| Formula | Space group | Case | Theory | Volume [Å³/atom] | experiment |
|---|---|---|---|---|---|
| NaBaPtH3 | P63/mmc | - | r²SCAN | 16.4 | - |
| SrIr2GeAs | I4mm | - | r²SCAN | 20.0 | - |
| cubic Be₂Tc | Fd3̄m, No. 227 | - | r²SCAN | 9.7 | - |
| rhombohedral RhF₃ | R3̄c, No. 167 | - | r²SCAN | 11.7 | volume = 11.64 Å³/atom (diffraction) |
| rhombohedral Mo₃TiRb₂O₁₂ | R32, No. 155 | - | r²SCAN | 15.1 | - |
| orthorhombic Cd₂Pd₂Sr | Pnma, No. 62 | - | r²SCAN | 22.9 | - |
| tetragonal GaCuGe₂P₄ | P4̄2m, No. 111 | - | r²SCAN | 19.4 | - |
| rhombohedral PbAs₃ | R3̄m, No. 166 | - | r2SCAN+rVV10 | 25.7 | - |
| fluorite-type RhH₂ | - | - | GGA-PBEsol | 6.7 | - |
| cubic InCu₄Dy | F4̄3m, No. 216 | - | r²SCAN | 15.3 | - |
| tetragonal CuRhZr₄ | P4/mcc, No. 124 | - | r²SCAN | 19.5 | - |
| hexagonal CaSr₂Cl₆ | P6̄2m, No. 189 | - | r²SCAN | 24.3 | - |
| HfZrN2 | R-3m | - | GGA-PBEsol | 11.6 | - |
| trigonal K₆HCl₃ | P3m1, No. 156 | - | r2SCAN+rVV10 | 36.6 | - |
| cubic GaAg₂LiF₆ | Fm3̄m, No. 225 | - | r²SCAN | 11.6 | - |
| rhombohedral LiOCN | R3m, No. 160 | - | r²SCAN | 10.8 | - |
| CaZrNbN3 | P3m1 | - | r²SCAN | 12.2 | - |
| cubic PbSc₃N | Pm3̄m, No. 221 | - | GGA-PBE | 18.1 | - |
| trigonal Ir₂YP₂ | P3̄m1, No. 164 | - | r²SCAN | 17.2 | - |
| InSiHS | P-3m1 | - | r2SCAN+rVV10 | 21.3 | - |
| orthorhombic CoMgGe₂ | Pbam, No. 55 | no spin | r²SCAN | 14.9 | - |
| orthorhombic Ta₂SrS₄ | Pmm2, No. 25 | - | r²SCAN | 21.0 | - |
| Cs3Pd2Ge2Br | Cmcm | - | r2SCAN+rVV10 | 36.4 | - |
| RbVTeO6 | C2 | - | r²SCAN | 14.0 | - |
| CaMgIn4Sn2 | P4/mmm | - | r²SCAN | 25.4 | - |
| cubic AlTaCo₂ | Fm3̄m, No. 225 | - | r²SCAN | 13.0 | - |
| monoclinic V₄Rb₂O₁₁ | P2, No. 3 | - | r²SCAN | 16.0 | - |
| cubic BaCl₂ | - | - | GGA-PBEsol | 31.4 | volume = 32.95 Å³/atom (diffraction) |
| Ba2PdPt | Pmma | - | r²SCAN | 30.8 | - |
| rhombohedral Ni₂CeSi | R3̄m, No. 166 | - | r²SCAN | 16.5 | - |
| tetragonal Pt₂SeS | P4̄m2, No. 115 | - | r²SCAN | 20.1 | - |
| orthorhombic RbSb₃O₄Cl₂ | Amm2, No. 38 | - | r²SCAN | 19.7 | - |